Computed values

Ba2InSbSe5 [Cmc21, orthorhombic] was studied in PBE, where its volume per atom equals 31.0 Å3/atom. Measurements on it find a volume of 29.56 Å³/atom (153 K, diffraction).
LuN [Fm-3m] was studied in vdW-DF3-opt2, where its volume per atom equals 13.2 Å3/atom. When LuN (Fm-3m) is measured, the volume is 13.53 Å³/atom (diffraction).
Within SCAN, quartz-type germanium dioxide is found to have a volume per atom of 13.5 Å3/atom. In the lab, it shows a volume of 13.53 Å³/atom (diffraction).
CsCl-type TmCd was studied in revPBE, where its volume per atom equals 26.0 Å3/atom. When it is measured, the volume is 24.21 Å³/atom (diffraction).
Within r2SCAN+D3, B2 RhAl [Pm-3m] is found to have a volume per atom of 13.0 Å3/atom.
Within vdW-DF3-opt2, tetragonal Nb5Ge3 is found to have a volume per atom of 16.6 Å3/atom.
cubic cesium lead chloride [Pm-3m, cubic] was studied in PBEsol, where its volume per atom equals 35.5 Å3/atom. As measured, it has a volume of 35.22 Å³/atom (diffraction).
potassium silver indium selenide (K2AgIn3Se6) [C2/c, monoclinic] was studied in r2SCAN0, where its volume per atom equals 30.4 Å3/atom. When K2AgIn3Se6 (C2/c) is measured, the volume is 29.69 Å³/atom (293 K, diffraction).
cesium copper iodide (CsCu2I3) [Cmcm, orthorhombic] was studied in PBEsol, where its volume per atom equals 33.5 Å3/atom. Measurements on it find a volume of 34.94 Å³/atom (diffraction).
Within optB86b-vdW, L12 TmIn3 is found to have a volume per atom of 23.9 Å3/atom. Experiment gives it a volume of 22.10 Å³/atom (diffraction).
Within r2SCAN+D3, thallium silver telluride (TlAgTe2) [I-4m2, tetragonal] is found to have a volume per atom of 29.1 Å3/atom. In the lab, it shows a volume of 29.23 Å³/atom (diffraction).
Within PBE, A15 V3Ge [Pm-3n] is found to have a volume per atom of 13.5 Å3/atom. Measurements on V3Ge (Pm-3n) find a volume of 13.55 Å³/atom (diffraction).
Within BLYP, 3C-silicon carbide [F-43m, cubic] is found to have a volume per atom of 10.7 Å3/atom. Experiment gives it a volume of 10.35 Å³/atom (diffraction).
α-tellurium dioxide [P41212, tetragonal] was studied in vdW-DF-cx, where its volume per atom equals 14.4 Å3/atom. When TeO2 (P41212) is measured, the volume is 14.66 Å³/atom (diffraction).
cesium silver telluride (CsAg5Te3) [P42/mnm, tetragonal] was studied in SCAN, where its volume per atom equals 27.2 Å3/atom. In the lab, it shows a volume of 27.51 Å³/atom (diffraction).
Within SCAN, CaMg2Bi2 [P-3m1] is found to have a volume per atom of 29.8 Å3/atom. As measured, CaMg2Bi2 (P-3m1) has a volume of 29.57 Å³/atom (173 K, diffraction).